compound  space group  observed  functional  remark  result
BaLaTi2O6  Fm-3m, cubic  -  DFT-r2SCAN  the magnetic order is undecided  largest site-resolved magnetic moment 0.08 μB; magnetization 0.02 T; magnitude of the spin polarisation P at the Fermi energy 5 %; magnetic energy difference ΔE = E_other − EFM (lowest-energy other order) 1 meV per magnetic atom
Mn2TiRuO6  R3, rhombohedral  -  DFT-r2SCAN  -  largest site-resolved magnetic moment 3.81 μB; magnetization 0.88 T; magnitude of the spin polarisation P at the Fermi energy 100 %; magnetic energy difference ΔE = E_other − EFM (lowest-energy other order) 43 meV per magnetic atom
Sr4ZrRu3O12  P21/c, monoclinic  -  DFT-r2SCAN  -  largest site-resolved magnetic moment 1.13 μB; magnetization 0.28 T; magnetic energy difference ΔE = E_other − EFM (lowest-energy other order) 49 meV per magnetic atom
CrO  P42/m, tetragonal  -  r2SCAN+U  -  largest site-resolved magnetic moment 3.04 μB; magnetization 0.53 T; magnetic energy difference ΔE = E_other − EFM (lowest-energy other order) -288 meV per magnetic atom
VO2(M)  -  -  r2SCAN+U  -  largest site-resolved magnetic moment 0.78 μB; magnetization 0.00 T; magnetic energy difference ΔE = E_other − EFM (lowest-energy other order) -3.9 meV per magnetic atom
LiMg3Mn2H12  R-3m, rhombohedral  -  DFT-r2SCAN  the magnetic order is undecided  largest site-resolved magnetic moment 1.27 μB; magnetization 0.17 T; magnitude of the spin polarisation P at the Fermi energy 100 %; magnetic energy difference ΔE = E_other − EFM (lowest-energy other order) -2.1 meV per magnetic atom
Ca2CoFeO6  P21/c, monoclinic  -  r2SCAN+U  -  largest site-resolved magnetic moment 3.10 μB; magnetization 0.77 T; magnitude of the spin polarisation P at the Fermi energy 100 %; magnetic energy difference ΔE = E_other − EFM (lowest-energy other order) 37 meV per magnetic atom
MnCoGe  F-43m, cubic  MnCoGe (TiNiSi type, Pnma): saturation moment per atom 1.38 μB; MnCoGe (hexagonal Ni2In-type, P63/mmc): ordered moment 2.4 μB (for Mn, NMR)  DFT-r2SCAN  -  largest site-resolved magnetic moment 3.39 μB; magnetization 0.00 T; magnitude of the spin polarisation P at the Fermi energy 0.0 %; magnetic energy difference ΔE = E_other − EFM (lowest-energy other order) -155 meV per magnetic atom
LaFeI5Br  P1  -  r2SCAN+rVV10  -  largest site-resolved magnetic moment 3.85 μB; magnetization 0.00 T; magnetic energy difference ΔE = E_other − EFM (lowest-energy other order) -11 meV per magnetic atom
Ni9O10  P4/m, tetragonal  -  r2SCAN+U  -  largest site-resolved magnetic moment 1.71 μB; magnetization 0.00 T; magnitude of the spin polarisation P at the Fermi energy 0.0 %; magnetic energy difference ΔE = E_other − EFM (lowest-energy other order) -28 meV per magnetic atom
SrMnF6  R-3m  -  DFT-r2SCAN  -  largest site-resolved magnetic moment 2.43 μB; magnetization 0.00 T; magnetic energy difference ΔE = E_other − EFM (lowest-energy other order) -1 meV per magnetic atom
MnSe  P-43m, cubic  -  DFT-r2SCAN  -  largest site-resolved magnetic moment 4.26 μB; magnetization 0.56 T